| crystal | symmetry | case | theory | remark | calculated largest gap near E_F [eV] | calculated HOMO-LUMO gap [eV] | experiment |
|---|---|---|---|---|---|---|---|
| AlVO4 | F-43m | - | r2SCAN | - | 3.762 | 3.762 | - |
| tetragonal Sr2ScO3F | P4/nmm | - | HSE06 | - | 5.223 | 5.223 | Sr2ScO3F (K2MgF4-type layered perovskite, I4/mmm): band gap 5.38 eV (powder, diffuse reflectance spectroscopy) |
| tetragonal CuBS2 | I-42d | molybdenum at the copper position (Mo(Cu)), on 1 of 10 sublattice sites | r²SCAN+D3(BJ) | doubtful: the run may have ended in a false, metastable or unconverged electronic or spin state | 0.507 | 0.000 | CuBS2 (I-42d): optical gap 3.61 eV (at an unstated temperature, by diffuse reflectance, on a powder) |
| monoclinic SnPSe3 | P21/c | silicon at the tin position (Si(Sn)), on 1 of 8 sublattice sites | HSE06 | - | 2.350 | 2.350 | undoped SnPSe3 (P21/c): band gap 1.73 eV (single crystal) |
| B1 quicklime | - | tin at the calcium position (Sn(Ca)), on 1 of 16 sublattice sites | WC | - | 1.904 | 1.904 | undoped CaO (Fm-3m): band gap 7.0 eV |
| rhombohedral lithium tantalum bismuth oxide Li2TaBiO6 | R3 | - | HSE06 | - | 3.267 | 3.267 | - |
| triclinic CdHgSeTe | P1 | zinc at the mercury position (Zn(Hg)) (site 2 of 3), on 1 of 9 sublattice sites | LC-ωPBE | - | 5.188 | 5.188 | - |
| rhombohedral sodium strontium thallium chloride NaSr2TlCl6 | R3 | - | vdW-DF-C09 | - | 4.407 | 4.407 | - |